DFT results

We ran DFT (LDA) on MoMnFeZn (F4̄3m, no. 216) (-4.5% biaxial strain in the (001) plane) (remark: doubtful) and found that its magnetocrystalline anisotropy energy (positive for an easy axis) is 0.008 meV atom⁻¹, its uniaxial magnetocrystalline anisotropy constant K_u (positive for easy axis) is 0.115 MJ/m³, its local orbital moment on the most magnetic species is 0.020 μ_B, its energy relative to the unstrained structure is 34.51 meV atom⁻¹ and its ⟨σ_∥⟩ (tension positive) is -8.085 GPa.

We ran DFT-r2SCAN on ScAu3O6 (P-1) and found that its G_VRH is 39.99 GPa, its Hill Young's modulus E_H is 107.7 GPa, its Poisson's ratio (Voigt–Reuss–Hill average) is 0.347, its speed of sound (longitudinal, polycrystalline) is 4.358 km/s and its v_t (polycrystal) is 2.112 km/s.

When Cs₂IrF₆ (caesium hexafluoroiridate(IV)) (Fm3̄m, no. 225) (+1% biaxial strain in the (111) plane) is calculated with DFT-r2SCAN, the spin polarization around the Fermi energy is -100 %, the maximum local spin moment is 0.718 μ_B and the ⟨σ_∥⟩ (tension positive) is 0.277 GPa.

When beta-magnesium pyrovanadate (+1.5% biaxial strain in the (001) plane) is calculated with DFT-PBEsol, the volume is 12.3 Å^3/atom. In experiments on unstrained Mg2V2O7 (P-1), the volume is 12.13 Å³/atom (diffraction).

When ZrSi₅N₈ (I4̄, no. 82) is calculated with PET-OMAD-S (machine-learned potential), the E_f is -1.12 eV per atom.

We ran DFT-HSE06 on Ag₄Sn (R3̄m, no. 166) and found that its computed bandgap is 0.00 eV.

When BaB₂O₃F₂ (P31m, no. 157) is calculated with M05, the computed bandgap is 10.41 eV.

We ran DFT-r2SCAN on ordered In₀.₆Al₀.₄P (C2/m, no. 12) (+1.2% biaxial strain in the (001) plane) and found that its longest Al–neighbour distance in the first coordination sphere is 2.623 Å and its out-of-plane strain ε_⊥ for the (001) orientation is -0.845 %.

We ran DFT-HSE06 on Cs2GeClBr3 (Immm) (-2% biaxial strain in the (001) plane) and found that its computed bandgap is 1.77 eV.

We ran DFT-PBEsol on Bi₂RuAlO₆ (R3̄, no. 148) and found that its volume is 11.5 Å^3/atom.

When AgSc₃As₂Te₂ (P4̄m2, no. 115) (on the lattice of AgIn3As2Te2) is calculated with revTPSS, the computed bandgap is 0.62 eV.

We ran DFT-HSE06 on ordered Si₀.₇₅Ge₀.₂₅C (Cm, no. 8) (Cm order with 38% unlike pairs) and found that its volume is 10.7 Å^3/atom.

We ran r2SCAN+D3(BJ) on AlSe (P63mc) (on the lattice of GaSe) and found that its mean nearest-neighbor separation is 2.444 Å and its average Al-site bond length (4 nearest neighbors) is 2.474 Å.

When Ta₅VCr₂ (I4/mmm, no. 139) (+4.5% biaxial strain in the (110) plane) is calculated with DFT-r2SCAN, the volume is 16.6 Å^3/atom.

We ran SevenNet-l3i5 (machine-learned potential) on Cs₃KRb₂O₆ (Imm2, no. 44) and found that its bulk modulus B_0 is 17 GPa.

When Hf₂Al₂NbN₅ (R3̄m, no. 166) is calculated with DFT-PBEsol, the density of states within about 0.2 eV of the Fermi energy is 0.166 states/eV per atom.